Calculations on ZrVTiTaS<sub>8</sub> (P2/m, no. 10) with SOGGA11 yield a N(E) within ~0.4 eV of E<sub>F</sub> of 0.392 states/eV per atom, a degree of spin polarisation around E<sub>F</sub> of 38.18 % and a largest atomic spin magnetic moment of 1.355 μ_B.
With r2SCAN, we obtain for MnNi14Sn (P4/mmm) a volume of 11 Å³ per atom.
With PBEsol, we obtain for La2Pt3Hg3 (Amm2) a N(E) within ~0.2 eV of E<sub>F</sub> of 0.527 states/eV per atom.
With MACE-MPA-0 (machine-learned potential), we obtain for Mo<sub>4</sub>GeC<sub>2</sub>As (P-6m2, no. 187) a volume of 13 Å³ per atom.
Calculations on Mg<sub>3</sub>S<sub>2</sub>Te (P-3m1, no. 164) (-2% uniaxial deformation along [11-20]) with r2SCAN yield a volume of 20 Å³ per atom.
Calculations on Ir<sub>2</sub>BC (P-6m2, no. 187) with HSE06 (remark: doubtful: the average over energy may be far from the value at the Fermi level itself, and can even change the other way) yield a N(E) within ~0.4 eV of E<sub>F</sub> of 0.303 states/eV per atom.
With HISS, we obtain for YSO (P1) (remark: doubtful: it includes the strain energy of another functional's geometry) a ΔE relative to the Cm ordered structure (82% unlike pairs) of -142.7 meV per atom.
Calculations on Pt<sub>2</sub>Zr<sub>3</sub>Si<sub>4</sub> (C2/m, no. 12) (+1.5% (010) biaxial strain) with TASK yield a N(E) within ~0.2 eV of E<sub>F</sub> of 0.256 states/eV per atom.
Calculations on Ir3Ge (Fm-3m) with LDA yield an enthalpy of formation of 0.4 eV atom⁻¹.
With HSE06, we obtain for SnPb<sub>5</sub>S<sub>3</sub>Te<sub>3</sub> (P3m1, no. 156) (+2.4% uniaxial deformation along [0001]) a volume of 30 Å³ per atom.
With PBEsol, we obtain for Zn<sub>3</sub>Pt<sub>4</sub>Ag (I4/mmm, no. 139) a calculated VBM–CBM gap of 0.0 eV.
Calculations on ordered Sc<sub>0.5</sub>Al<sub>0.5</sub>N (R-3m, no. 166) with r2SCAN yield a calculated VBM–CBM gap of 1.2 eV.
Calculations on ZnLaMg<sub>2</sub>Sb<sub>3</sub> (P6<sub>3</sub>/mmc, no. 194) with PET-OMAD-S+D3(BJ) (machine-learned potential) yield a volume of 28 Å³ per atom.
Calculations on FeCo2Ni (I-4m2) (+1.6% biaxial strain in the (001) plane) with HISS (remark: doubtful: the cells may be in different spin or electronic states, so their differences needn't come from the stated change) yield a magnetic moment per atom of 2.0 μB per atom.
Calculations on InZnAsSe (R3m, no. 160) (+4.5% (0001) biaxial strain) with HSEsol yield a lowest photon energy hν with α ≥ 10 μm⁻¹ of 1.948 eV, a power reflection coefficient at 589 nm of 29.11 %, a refractive index n (λ = 589 nm) of 3.250, an extinction coefficient k at 589 nm of 0.525, a refractive index n (λ = 193 nm) of 1.777 and an extinction coefficient k at 193 nm of 1.942.
With HSE06, we obtain for CuK<sub>4</sub>RbAs<sub>2</sub> (R-3m, no. 166) a calculated direct band gap of 1.529 eV.
With N12, we obtain for SrRu2O6 (P-31m) (+0.75% biaxial strain in the (11-20) plane) a strain energy of 0.514 meV per atom and an average of the two in-plane principal stresses (tension taken as positive) of 0.967 GPa.
With r2SCAN, we obtain for GdC<sub>2</sub> (C2/c, no. 15) a bulk modulus K of 98 GPa.
Calculations on FeRbCs<sub>2</sub>F<sub>6</sub> (I4/m, no. 87) (FM state) with LDA yield a largest atomic spin magnetic moment of 4.110 μ_B.
With LDA, we obtain for beta-SnS (Cmcm, no. 63) a calculated direct band gap of 0.573 eV. As measured, SnS (alpha-SnS, orthorhombic Pnma) has a smallest direct gap of 1.3 eV (single crystal, 300 K, spectroscopic ellipsometry).
Calculations on Al<sub>2</sub>Cu<sub>4</sub>NbTi (P4/mmm, no. 123) (+2% (001) biaxial strain) with vdW-DF-cx (remark: doubtful) yield a magnetic moment per atom of 0.1 μB per atom.
With MVS, we obtain for PbSnCaSrTe<sub>4</sub> (P2/m, no. 10) (+1% uniaxial deformation along [010]) a directional harmonic mean hole mass ⟨1/m<sub>h</sub>*⟩⁻¹ of 0.333 mₑ.
Calculations on Pd<sub>3</sub>V (P6<sub>3</sub>/mmc, no. 194) (-0.75% (0001) biaxial strain) with PBEsol+DMFT yield a largest screened d-shell local moment in the paramagnetic phase of 1.224 μ_B, a maximum equal-time d-shell moment of 2.235 μ_B and a m*/m<sub>band</sub> of 2.009.
Calculations on CrAlCa<sub>2</sub>F<sub>10</sub> (P-1, no. 2) (under an applied pressure of 6 GPa) with HSE06 yield a largest atomic spin magnetic moment of 2.852 μ_B.
With HSE06, we obtain for Ta3Pd (Cmmm) (at 8 GPa) a volume of 17 Å³ per atom.
With rev-vdW-DF2, we obtain for PdSiS<sub>2</sub>Se (C2/m, no. 12) an enthalpy of formation of -0.5 eV atom⁻¹.
With PBEsol+DMFT, we obtain for 2H-MoTe<sub>2</sub> (P6<sub>3</sub>/mmc, no. 194) (-0.75% (11-20) biaxial strain) a largest screened d-shell local moment in the paramagnetic phase of 0.000 μ_B and a maximum equal-time d-shell moment of 1.783 μ_B.
With MACE-MPA-0 (machine-learned potential), we obtain for ordered ScZn<sub>2.5</sub>Cd<sub>0.5</sub> (Amm2, no. 38) a frequency of the lowest Γ-point optical mode (negative values denote imaginary frequencies) of 58.24 1/cm.
Calculations on L12 AlCu<sub>3</sub> (Pm-3m, no. 221) with MACE-MPA-0 (machine-learned potential) yield a Hill-averaged shear modulus G<sub>H</sub> of 46.60 GPa, a Young's modulus (Voigt–Reuss–Hill average) of 125.2 GPa, a C<sub>11</sub> of 156.3 GPa, a C<sub>12</sub> of 121.3 GPa, a C<sub>44</sub> of 87.58 GPa and a polycrystalline Poisson's ratio ν (Hill average) of 0.343. As measured, AlCu3 (bcc, Im-3m) has a Young's modulus of 81.4 GPa (polycrystal, 873 K).
With PBEsol+DMFT, we obtain for Ni<sub>3</sub>P<sub>2</sub> (P-4m2, no. 115) (+2% uniaxial deformation along [100]) a largest screened d-shell local moment in the paramagnetic phase of 0.069 μ_B, a maximum equal-time d-shell moment of 1.021 μ_B and a m*/m<sub>band</sub> of 1.219.
With r²SCAN+rVV10, we obtain for GeBi<sub>2</sub>Se<sub>2</sub>Te<sub>2</sub> (R-3m, no. 166) a volume of 28 Å³ per atom.
Calculations on ordered ZnSe<sub>0.5</sub>Te<sub>0.5</sub> (Pmmn, no. 59) with OFR2 yield an enthalpy of formation of -0.3 eV atom⁻¹.